Simulation summary

HSE06 run on Y4Se7 [P-42m] finished: calculated band gap = 0.00 eV
r2SCAN run on HfCoSi [#62] finished: bulk modulus = 181 GPa
r2SCAN+rVV10 run on Y2Te5 [#63], (010) face finished: surface energy = 0.19 J/m2
r2SCAN+rVV10 run on Na2ZrTe3 [C2/m] finished: bulk modulus = 31 GPa
r2SCAN run on L10 iron platinum finished: volume = 13.9 Å³/atom; vs observed: volume 13.80 Å³/atom (diffraction)
r2SCAN run on ErCu4Be [P-6m2], (10-10) surface finished: surface energy = 1.59 J/m2
HSE06 run on Ag2CdSiTe4 [I-42m] finished: net magnetic moment = 0.00 μB/atom
PBEsol run on Nb5N6 [#193] finished: formation energy = -1.28 eV/atom
r2SCANh run on Ca7MgTi16O40 [#42] finished: calculated band gap = 4.51 eV
HSE06 run on indium oxide fluoride [#31] (remark: or more) finished: least vertical distance from the electrons' band to the next, near its edge, in HSE06 = 3 eV, least vertical distance from the electrons' band to the next, near its edge, in HSE06, up to 5 eV = 5.00 eV
HSE06 run on malayaite (CaSnSiO5) finished: volume = 12.3 Å³/atom; vs observed: volume 12.13 Å³/atom (300 K, diffraction)
r2SCANh run on YSc2N3 [#164] finished: formation energy = -2.07 eV/atom
r2SCAN+rVV10 run on trisodium niobate [#12] finished: net magnetic moment = 0.00 μB/atom
r2SCAN run on Na6Sr18FeRu5O36 [#147] (remark: the magnetic order is undecided) finished: largest atomic moment = 2.46 μB, magnetisation = 0.00 T, lead of parallel spins over the best other order = -18 meV per magnetic atom
HSE06 run on Rb4In2S5 [#2] finished: calculated band gap = 3.15 eV
r2SCAN run on Ba4Ta2O9 [#150] finished: electron self-trapping energy = 0.48 eV, depth of the self-trapped electron's level = 1.68 eV, depth of the level of an electron self-trapped on Ta = 1.68 eV
r2SCAN run on MgZn2O3 [Imm2], (132) surface finished: surface energy = 1.28 J/m2
r2SCAN+rVV10 run on ErAsTe [#62], (101) face finished: surface energy = 0.86 J/m2
r2SCAN run on Zn2Al2S5 [#5] finished: density = 3.09 g/cm³, energy above competing phases = 16 meV/atom, cohesive energy = 3.90 eV/atom
HSE06+D3 run on BiScTe3 [#160] finished: calculated band gap = 0.75 eV
r2SCANh run on RhSn7O16 [R-3] finished: formation energy = -1.62 eV/atom
r2SCAN run on Dy3Cu2Ga3 [#63] finished: volume = 19.8 Å³/atom
HSE06 run on perovskite SrBiO3 finished: calculated band gap = 1.20 eV
RPBE run on Cu7Be [#123], slab: large (remark: −0.25 eV on another face) finished: adsorption energy of H by RPBE = 0.032 eV
r2SCAN+rVV10 run on HfRh4In3 [#139] finished: volume = 16.4 Å³/atom
the study of doping limits (r2SCAN+rVV10, against HSE06's band edges) run on stannite Cu2ZnGeS4 [I-42m] finished: n-type doping limit below the conduction-band bottom = 0.84 eV, p-type doping limit above the valence-band top = 0.18 eV
r2SCAN+U run on Ba5Co4MnO14 [#4], interstitial Na atom finished: binding energy of one added Na atom = 1.05 eV, voltage for one added Na atom = 1.05 V, volume that one added Na atom takes up = 12.1 Å³, change of the cell's net moment with one Na atom added = -1 μB
r2SCAN run on Sc4As3 [#220] finished: net magnetic moment = 0.37 μB/atom
r2SCAN run on InCl3 [C2/m] finished: volume = 28.1 Å³/atom
band alignment in G0W0 (on r2SCAN's bands) run on Sb3AsS6 [#26], (010) face (remark: a learned potential puts a cut that couldn't be used 0.07 J/m² lower) finished: ionisation energy by G0W0 = 7.03 eV, electron affinity by G0W0 at the most stable face = 5.54 eV
DD-r2SCANH with spin-orbit coupling run on lithium diarsenate [#2] finished: calculated band gap = 8.42 eV
r2SCAN run on TbNiP2 [#119] (remark: 4f levels left out) finished: calculated band gap = 0.00 eV